MnFe2Co2 (001) [Immm, #71] (18.4 Å slab) was studied in PBEsol (remark: doubtful), where its vacuum work function equals 4.41 eV.
TaNb4Ru5 (100) [C2/m, #12] (19.9 Å slab) was studied in PBEsol, where its vacuum work function equals 4.05 eV.
HfTiN2 (110) [P4/mmm, #123] (8.8 Å slab) was studied in PBEsol, where its vacuum work function equals 2.29 eV.
A free-standing 2D crystal of ZrSeTe [P3m1, #156] (2 layers thick) was studied in LDA (remark: doubtful), where its vacuum work function equals 5.22 eV.
CoNiAl2 (100) [P2_1, #4] (13.7 Å slab) was studied in PBEsol, where its vacuum work function equals 4.62 eV.
TaNb3V2C6 (100) [C2/m, #12] (4.6 Å slab) was studied in PBEsol, where its vacuum work function equals 4.27 eV.
Within PBEsol, TiMnSi2 (100) [Pmn2_1, #31] (3.8 Å slab) is found to have a vacuum work function of 4.53 eV.
Within PBEsol, PdNiGeSi (110) [Pmm2, #25] (7.1 Å slab) is found to have a vacuum work function of 4.81 eV.
SrCu2O3 (100) [Cmmm, #65] (9.8 Å slab) was studied in r2SCAN, where its vacuum work function equals 4.21 eV.
The (100) surface of manganese arsenide (MnAs) [Pnma, #62] (8.1 Å slab) was studied in PBE, where its vacuum work function equals 4.80 eV.
Within LDA, a free-standing 2D crystal of ZnTiSb2 [R3m, #160] (4 layers thick) (remark: doubtful) is found to have a vacuum work function of 4.71 eV.
A sheet of Sn4S4Te3Se was studied in LDA, where its vacuum work function equals 5.02 eV.
delta′-niobium mononitride (10-10) (12.9 Å slab) was studied in optB86b-vdW, where its vacuum work function equals 3.86 eV. As measured, NbN (phase not stated) has a work function of 3.92 eV.
A free-standing 2D crystal of TaMoSe4 [C2/m, #12] (2 layers thick) was studied in optB88-vdW, where its vacuum work function equals 5.61 eV.
Within PBEsol, L10 TiGa (110) (9.8 Å slab) is found to have a vacuum work function of 4.08 eV.
η-AuSn4 (001) [Ccce, #68] (13.3 Å slab) was studied in PBE, where its vacuum work function equals 4.23 eV.
WTiO4 (100) [I-4m2, #119] (5.8 Å slab) was studied in r2SCAN, where its vacuum work function equals 4.20 eV.
Within SCAN, AlGaAs2 (110) [P4/mmm, #123] (13.4 Å slab) is found to have a vacuum work function of 4.80 eV.
An I atom occupying a Te lattice site (I_{Te}) in a sheet of indium monotelluride (InTe) (x_I = 12.5%) was studied in HSE03 (remark: doubtful), where its vacuum work function equals 3.94 eV.
Within PBEsol, the (11-20) surface of NbSiC2 [R3m] (4.8 Å film) is found to have a vacuum work function of 4.33 eV.
FeSi-type RhSn (001) (5.1 Å slab) was studied in r2SCAN, where its vacuum work function equals 4.41 eV.
orthorhombic platinum silicide (100) (5.6 Å slab) was studied in PBE, where its vacuum work function equals 5.09 eV. In experiments on PtSi (Pnma), the work function is 5.4 eV (approximate mid-value of reported values).
Within PBE, GaAl2 (001) [Immm, #71] (17.4 Å slab) is found to have a vacuum work function of 4.19 eV.
Within PBE+D3(BJ), a free-standing 2D crystal of 1T-vanadium ditelluride [P-3m1, #164] (1-layer slab) is found to have a vacuum work function of 4.49 eV. Experimentally, VTe2 (P-3m1) has a work function of 4.7 eV (film, 1 layer, (001) face, 300 K, synchrotron photoemission).
Within PBE, the (110) surface of Co [Fm-3m] (7.5 Å film) is found to have a vacuum work function of 4.37 eV. In experiments on Co (fcc, Fm-3m), the work function is 5 eV.
A (001) thin film of dicalcium cuprate (Ca2CuO3) (thickness ≈ 12 Å) was studied in PBE+D3(BJ), where its vacuum work function equals 2.74 eV.
Within r2SCAN, NiAg (11-20) [P-6m2, #187] (4.0 Å slab) is found to have a vacuum work function of 4.37 eV.
Within PBE+D3, a neutral Te vacancy (next to 3 Bi, 1 In and 2 Sb) in a sheet of Bi2InSbTe6 (20-atom cell) (remark: doubtful) is found to have a vacuum work function of 4.51 eV.
Within PBE, TiTa2Nb2N5 (100) [C2/m, #12] (10.4 Å slab) is found to have a vacuum work function of 3.38 eV.
Within PBE, Ta2WSi6 (001) [C222, #21] (19.6 Å slab) is found to have a vacuum work function of 3.90 eV.
PtCuAl2 (001) [P2_1, #4] (4.8 Å slab) was studied in PBEsol, where its vacuum work function equals 4.61 eV.
Within r2SCAN, BeNi (110) [Pm-3m, #221] (7.3 Å slab) is found to have a vacuum work function of 5.17 eV.